DFT results

Within r²SCAN+rVV10, SrZnB₄ (space group Cmmm) is found to have a shear modulus of 98 GPa and a Young's modulus of 237 GPa.
Within r²SCAN+rVV10, Cs₂SeBr₆ (space group Fm-3m) is found to have a density of 4.50 g/cm³, an energy above competing phases of -103 meV/atom and a cohesive energy of 2.57 eV/atom.
Y₄As₂Te₃ (space group P-3m1) was studied in r²SCAN+rVV10, where its formation energy equals -1.65 eV/atom.
Within HSE06 hybrid DFT, KCu₂VSe₄ (space group Ama2) is found to have a theoretical band gap of 1.75 eV.
Cs2CrSe2 (space group Ibam) was studied in r²SCAN+rVV10, where its magnetic moment equals 0.00 μB/atom.
Within HSE06+D3, MgI2 (space group I-42d) is found to have a volume of 38.2 Å³/atom. Experimentally, MgI2 (P-3m1) has a volume of 34.18 Å³/atom (150 K, diffraction).
Within HSE06 hybrid DFT, NaYSe₂ (space group P2/m) is found to have a theoretical band gap of 2.18 eV.
Within HSEsol, K₂PdP₂ (space group Cmcm) is found to have a formation energy of -0.62 eV/atom.
Within r²SCAN+rVV10, Li₅GeN₃ (space group Imm2) is found to have a magnetic moment of 0.00 μB/atom.
Within r²SCAN fit to orders, Ba3Mn4As2P4 (space group Pmm2) (transition: Néel) is found to have a Curie-Weiss temperature by the fit to orders of -2579 K.
Li₇Pd (space group P-6m2) was studied in r2SCAN meta-GGA, where its magnetic moment equals 0.00 μB/atom.
K₂CuNiCl₆ (space group P2₁/c) was studied in HSE06+D3, where its theoretical band gap equals 2.49 eV.
LuMn₂Ge₂ (space group I4/mmm) was studied in DFT (PBE), where its magnetic moment equals 0.00 μB/atom.
La₂Ni₂Zn (space group Immm) was studied in r2SCAN meta-GGA, where its bulk modulus equals 75 GPa.
Within r2SCAN meta-GGA, BaB₂O₄ (space group R-3) is found to have a theoretical band gap of 5.03 eV. When BaB2O4 (β, R3c) is measured, the band gap is 6.43 eV (single crystal, 298 K, direct).
Sr₇La₂O₁₀ (space group R-3m) was studied in r2SCAN meta-GGA, where its density equals 5.33 g/cm³, its energy above competing phases equals 26 meV/atom and its cohesive energy equals 5.71 eV/atom.